rutile-type zirconia, neutral oxygen interstitial, supercell size: 24 atoms by revPBE → computed widest gap near the Fermi level 3.715 eV, computed gap between filled and empty levels 3.715 eV; vs measured: ZrO2 (phase not stated): band gap = 5.8 eV (gate oxide)
SnSiGeO6 in P1, No. 1, neutral vacancy on the oxygen sublattice (site 6 of 6), supercell size: 27 atoms by DFT-PBE → computed widest gap near the Fermi level 2.769 eV, computed gap between filled and empty levels 2.769 eV
Ba3SSe2 in P-6m2, neutral Se interstitial, 36-atom cell by HSEsol → computed widest gap near the Fermi level 2.324 eV, computed gap between filled and empty levels 2.324 eV
ScInN2 in R-3m, neutral Sc vacancy, 28-atom cell by DFT-r2SCAN → computed widest gap near the Fermi level 2.687 eV, computed gap between filled and empty levels 0.000 eV
Al5P4As in I-4 by HSE06@PBE → computed widest gap near the Fermi level 2.271 eV, computed gap between filled and empty levels 2.271 eV
Zn4CdMgO6 in P3m1, No. 156, neutral vacancy on the zinc sublattice (site 1 of 4), supercell size: 36 atoms by DFT-PBE (remark: doubtful: the moment doesn't fit the electron count, so bands are partly filled on this k-mesh) → computed widest gap near the Fermi level 0.489 eV, computed gap between filled and empty levels 0.000 eV
CdZnTe2 in R3m, neutral Cd-on-Te antisite (next to 1 Cd and 3 Zn), 28-atom cell by DFT-HSE06 (remark: doubtful: the k-mesh, or the interpolation on it, may be too coarse) → computed widest gap near the Fermi level 0.857 eV, computed gap between filled and empty levels 0.757 eV, net spin moment of the cell 2 μB, largest spin moment on one atom 0.156 μB
ordered Hf0.25Zr0.75O2 in Amm2, No. 38, neutral vacancy on the oxygen sublattice (site 6 of 6), supercell size: 24 atoms by mBJ → computed widest gap near the Fermi level 3.030 eV, computed gap between filled and empty levels 1.805 eV
HgBrI in P-4m2, No. 115, silver replacing mercury (next to 4 Br), 1 of 8 replaced by RPBE+D3 → computed widest gap near the Fermi level 1.318 eV, computed gap between filled and empty levels 0.000 eV; vs measured: undoped HgBrI (alloy, Cmc21): band gap = 2.7 eV (approximate absorption edge from UV-vis diffuse reflectance)
4H-zinc sulfide in P6_3mc, No. 186, neutral vacancy on the zinc sublattice (site 1 of 2), supercell size: 32 atoms by B3LYP (remark: doubtful: the moment doesn't fit the electron count, so bands are partly filled on this k-mesh) → computed widest gap near the Fermi level 2.514 eV, computed gap between filled and empty levels 0.000 eV, net spin moment of the cell 1 μB, largest spin moment on one atom 0.246 μB; vs measured: undoped ZnS (4H, P63mc): band gap = 3.85 eV
Na3Cl2I in P-3m1, under +2.4% of biaxial strain in the (0001) plane (on the ordered crystal's own axes) by DFT-PBE → computed widest gap near the Fermi level 3.044 eV, computed gap between filled and empty levels 3.044 eV
Zn2MgS2Se in P3m1, No. 156, phosphorus replacing selenium, (0001) biaxial strain ε∥ = +1.5% (ordered-cell indexing), 1 of 4 sublattice sites by DFT-PBE (remark: doubtful: the moment doesn't fit the electron count, so bands are partly filled on this k-mesh) → computed widest gap near the Fermi level 1.388 eV, computed gap between filled and empty levels 0.000 eV
AlB3N4 in Amm2, No. 38, neutral vacancy on the nitrogen sublattice (next to 4 B), supercell size: 48 atoms by DFT (LDA) → computed widest gap near the Fermi level 2.014 eV, computed gap between filled and empty levels 0.025 eV
cesium chloride in Cmmm, No. 65, -3% biaxial strain in the (110) plane by r2SCAN+D3(BJ) → computed widest gap near the Fermi level 5.627 eV, computed gap between filled and empty levels 5.627 eV; vs measured: unstrained CsCl (Pm-3m): band gap = 8.3 eV
TaVO5 in Pnma, neutral H interstitial, 28-atom cell by DFT-PBEsol → computed widest gap near the Fermi level 1.646 eV, computed gap between filled and empty levels 1.646 eV
SnZr2SrBa2O9 in Cmmm, No. 65 by HSE06+D3(BJ)-ATM → computed widest gap near the Fermi level 5.221 eV, computed gap between filled and empty levels 5.221 eV
Mg3Zn5O8 in Imm2, neutral O vacancy (site 4 of 4), 32-atom cell by DFT-r2SCAN → computed widest gap near the Fermi level 2.198 eV, computed gap between filled and empty levels 2.198 eV
orthorhombic barium chloride in Pnma, No. 62 by HSE06@PBE → computed widest gap near the Fermi level 6.359 eV, computed gap between filled and empty levels 6.359 eV
Ga2SeS, neutral S-on-Se antisite in a sheet, 36-atom cell by DFT-PBEsol → computed widest gap near the Fermi level 2.116 eV, computed gap between filled and empty levels 2.116 eV
SnGe2Si3N8 in C2, No. 5 by HSE06@PBE → computed widest gap near the Fermi level 3.770 eV, computed gap between filled and empty levels 3.770 eV
alpha-Si3N4 in P31c, C substituting for N (site 4 of 4), 1 in 16 by HSE06@PBE → computed widest gap near the Fermi level 3.122 eV, computed gap between filled and empty levels 2.567 eV, net spin moment of the cell 1 μB, largest spin moment on one atom 0.231 μB; vs measured: undoped Si3N4 (P31c): optical gap = 5.6 eV (powder, diffuse reflectance edge)
α-quartz germanium dioxide in P3_221, No. 154 by DFT-PBEsol → computed widest gap near the Fermi level 3.186 eV, computed gap between filled and empty levels 3.186 eV; vs measured: band gap = 6.6 eV (hexagonal, quartz type)
BiSb3Te6, 2D sheet by HSE06@PBE → computed widest gap near the Fermi level 1.103 eV, computed gap between filled and empty levels 1.103 eV
CoMnNb2Sb2 in R3m, No. 160, platinum replacing cobalt, 1 of 4 replaced by DFT (LDA) → computed widest gap near the Fermi level 0.260 eV, computed gap between filled and empty levels 0.000 eV